DFT-PBE gives rhombohedral Sn3PO4F3 (#146) (under uniaxial strain of +0.8% in the [1-100] direction) an E(ε) − E(0) of -0.065 meV atom⁻¹ and a uniaxial stress σ (positive in tension) of 0.140 GPa. DFT-PBE predicts that Pb2FeBiO6 (Fm-3m) (remark: not the ground state; doubtful: the k-mesh, or the interpolation on it, may be too coarse) has a magnetic moment per atom of 0.29 μB/atom. DFT-PBE predicts that monoclinic Mg2CdZnTe4 (#6) (Pm site ordering, fraction of unlike pairs = 62%) has an a-axis lattice constant of 7.475 angstrom, a lattice constant b of 4.553 angstrom, a lattice parameter c of 7.909 angstrom, a mass density of 4.545 g/cm³ and a ⟨d_NN⟩ of 2.757 angstrom. DFT-PBE gives hexagonal tungsten mononitride (#186) ((10-10) plane strained biaxially by +2.4%) an electronic density of states near the Fermi level (within about 0.2 eV) of 0.626 states/eV per atom and a mean Fermi velocity ⟨v_F⟩ of 4.224 10⁵ m/s. MACE-MPA-0 (machine-learned potential) gives rhombohedral Mg2SnGeO6 (#146) (+1.6% strain along the [1-100] axis, no transverse cell relaxation) an E(ε) − E(0) of 2.530 meV atom⁻¹ and a uniaxial stress σ (positive in tension) of 4.595 GPa. MACE-MPA-0 (machine-learned potential) gives gallium phosphide (+2.4% equibiaxial strain in (001), other strain components zero) a lowest q = 0 optical phonon frequency ν_opt (minus sign if imaginary) of 310.1 cm⁻¹. r2SCAN+D3(BJ) gives monoclinic Bi5Sb3Se12 (#6) (applied [100]–[010] shear of +1.8%) a direction-averaged hole mass m_h (harmonic mean) of 1.353 m_e, an E(ε) − E(0) of 0.731 meV atom⁻¹ and a shear stress σ_s of 0.469 GPa. GW (G₀W₀@PBEsol) gives tetragonal HZO (#115) a computed VBM–CBM gap of 5.95 eV. DFT-PBEsol gives trigonal InBNP (#156) (-2.4% equibiaxial strain in (0001), other strain components zero) a lowest q = 0 optical phonon frequency ν_opt (minus sign if imaginary) of 124.3 cm⁻¹. DFT-PBE predicts that Ga6AlSb7 (R3m) (+0.8% uniaxial strain along [0001]) has a mean transverse normal strain of -0.145 %. DFT-PBE predicts that AuLiGa2 (Fm-3m) has an electronic density of states near the Fermi level (within about 0.2 eV) of 0.289 states/eV per atom and a mean Fermi velocity ⟨v_F⟩ of 10.39 10⁵ m/s. DFT-PBEsol gives monoclinic lanthanum aluminate (#11) a mass density of 5.121 g/cm³, a ⟨d_NN⟩ of 1.910 angstrom, an a-axis lattice constant of 5.620 angstrom, a lattice constant b of 3.894 angstrom, a lattice parameter c of 6.743 angstrom and a conventional unit cell angle β of 110.0 degrees. As measured, LaAlO3 (perovskite, R-3c) has a density of 6.532 g/cm³ (from unit-cell volume). MACE-MPA-0 (machine-learned potential) gives trigonal Zn2SeS (#156) an E_f of -0.76 eV/atom. DFT-PBE predicts that tetragonal Al2NP (#115) has an E_f of -0.78 eV/atom. PET-OMat-S (machine-learned potential) gives orthorhombic PtPdGeSi (#31) an E_f of -0.53 eV/atom. DFT-PBE gives Si3C2Ge (P3m1) an a-axis lattice constant of 3.208 angstrom, a lattice parameter c of 8.833 angstrom, a mass density of 3.816 g/cm³ and a ⟨d_NN⟩ of 1.986 angstrom. DFT (LDA) gives NiAs-type beryllium selenide an atomic volume of 14.1 A^3/atom. r2SCAN+rVV10 predicts that cubic AuCuNiSn (#216) (remark: doubtful: it includes the strain energy of another functional's geometry) has an E_f of 0.10 eV/atom. SevenNet-l3i5 (machine-learned potential) gives orthorhombic Sc3InN4 (#47) an atomic volume of 11.9 A^3/atom. DFT-PBEsol gives orthorhombic KLuHf2O6 (#38) (pressure: 8 GPa) a direction-averaged hole mass m_h (harmonic mean) of 1.605 m_e. PET-OMat-S+D3(BJ) (machine-learned potential) gives rhombohedral InGa4AlSb6 (#146) a G_Hill of 25.29 GPa, an isotropic Young's modulus in the Voigt–Reuss–Hill (VRH) scheme of 64.61 GPa, an elastic constant C11 of 83.83 GPa, an elastic constant C12 of 34.68 GPa, an elastic constant C13 of 24.34 GPa and an elastic constant C33 of 101.1 GPa. Stillinger-Weber (force field) predicts that Cd3S2Se (Cm) has an atomic volume of 25.8 A^3/atom. DFT (LDA) gives Ga6P5As (P-4m2) an atomic volume of 20.0 A^3/atom. DFT (LDA) predicts that monoclinic Cd2VAsO7 (#12) (C2/m site ordering, fraction of unlike pairs = 100%) has an E_f of -1.82 eV/atom. HSE06@PBE predicts that orthorhombic SnSiO4 (#65) ((001) plane strained biaxially by -1%) has a computed minimum direct energy gap of 4.216 eV. DFT-PBEsol predicts that cubic K2Sn2O3 (#199) (+1.6% equibiaxial strain in (111), other strain components zero) (remark: doubtful) has a CBM effective mass of 0.71 m_e. PET-OMat-S (machine-learned potential) gives cubic barium zirconate (pressure: 6 GPa) an atomic volume of 14.6 A^3/atom. In experiments on BaZrO3 (Pm-3m) at ambient pressure, the volume is 14.73 Å³/atom (diffraction). DFT-PBEsol gives monoclinic MnFe3 (#10) (remark: doubtful: it includes the strain energy of another functional's geometry) an E_f of 0.07 eV/atom. DFT-PBE predicts that Ti2NbN3 (P-3m1) (-1% biaxial strain in the (0001) plane) has an atomic volume of 9.9 A^3/atom. DFT-PBEsol gives tetragonal calcium ruthenium trioxide (#140) (in the SrRuO3 lattice) a ⟨d_NN⟩ of 2.082 angstrom and a mean distance d_avg of the 12 nearest atoms from the Ca site of 2.778 angstrom. DFT-PBEsol gives orthorhombic Nb3VO8 (#65) an atomic volume of 11.3 A^3/atom. DFT-PBE predicts that triclinic AgHZnP2O7 (#2) has a mass density of 4.080 g/cm³, a ⟨d_NN⟩ of 1.558 angstrom, an a-axis lattice constant of 6.560 angstrom, a lattice constant b of 6.635 angstrom, a lattice parameter c of 7.260 angstrom and a mean distance d_avg of the 9 nearest atoms from the Ag site of 2.723 angstrom.